Compound	Space group	Method	net magnetization [μB per atom]	experiment
indium(III) selenide	#166	HSE06+D3	0.00	-
Sr14Ge11N6	#31	r²SCAN+rVV10	0.00	-
Sc3Se4	#65	r²SCAN+rVV10	0.00	-
FeNi2	Immm	r2SCAN meta-GGA	1.41	FeNi2 (alloy, Fm-3m): saturation moment per atom 1.444 μB (2 K, SQUID)